Calculated properties

formula & symmetry & case & method & remark & highest optical phonon frequency at Γ [cm-1] & experimental value \\
\hline
trigonal lithium ruthenium fluoride (LiRuF$_6$) & P312, no. 149 & under biaxial strain of +2.4% in the (0001) plane, other dimensions fixed & r²SCAN & without LO-TO splitting & 648 & - \\
orthorhombic barium gold lead telluride (BaAu$_2$PbTe$_4$) & I222, no. 23 & - & r²SCAN & without LO-TO splitting & 178 & - \\
tetragonal intermetallic TaAg$_2$Al$_3$ & P4mm, no. 99 & - & r²SCAN & without LO-TO splitting & 300 & - \\
orthorhombic InAl$_3$P$_2$SbAs & Amm2, no. 38 & pressure: 6 GPa & r²SCAN & without LO-TO splitting & 435 & - \\
cubic intermetallic CdAl$_2$ & Fm-3m, no. 225 & - & LDA & without LO-TO splitting & 216 & - \\
orthorhombic Sn$_5$Ge$_2$Si$_3$ & Imm2, no. 44 & -0.8% biaxial strain parallel to (100) & GGA-PBEsol & without LO-TO splitting & 398 & - \\
stannite Cu2CdGeSe4 & I-42m & -0.8% uniaxial strain along [100] & GGA-PBEsol & without LO-TO splitting & 261 & unstrained Cu2CdGeSe4 (Pmn21): highest zone-centre phonon 277 cm⁻¹ (powder, 295 K, micro-Raman) \\
tetragonal tin lead selenide (Sn$_4$PbSe$_5$) & I4/m, no. 87 & pressure: 2 GPa & LDA & without LO-TO splitting & 140 & - \\
rhombohedral Hg$_2$Zn$_3$S$_2$Te$_3$ & R3m, no. 160 & under +3% shear between [1-100] and [11-20] & PET-OMAD-S (machine-learned potential) & without LO-TO splitting & 306 & - \\
zinc-blende mercury telluride & - & pressure: 6 GPa & r²SCAN & without LO-TO splitting & 131 & HgTe (zinc blende, F-43m): highest zone-centre phonon 116 cm⁻¹ (film, 1.5 K, resonant Raman scattering) \\
tetragonal intermetallic CoIn$_2$Cu & P4/mmm, no. 123 & - & GGA-PBEsol & not the ground state; without LO-TO splitting & 182 & - \\
AlB2-type niobium diboride & P6/mmm, no. 191 & -1.6% biaxial strain parallel to (10-10) & HSE06 & without LO-TO splitting & 850 & - \\
PbAs2Te4 & R-3m & on the lattice of GeAs2Te4 & rVV10 & without LO-TO splitting & 184 & - \\
tetragonal chromium sulfide (Cr$_3$S$_2$) & I4/mmm, no. 139 & - & HSE06+D3(BJ) & without LO-TO splitting & 454 & - \\
cubic intermetallic PtAg$_3$ & Pm-3m, no. 221 & pressure: 2 GPa & EAM (force field) & without LO-TO splitting & 198 & - \\
delafossite copper gallium oxide & - & uniaxial strain ∥ [0001]: -0.8% & GGA-PBEsol & without LO-TO splitting & 717 & unstrained CuGaO2 (rhombohedral delafossite, R-3m): highest zone-centre phonon 729 cm⁻¹ (Raman spectroscopy) \\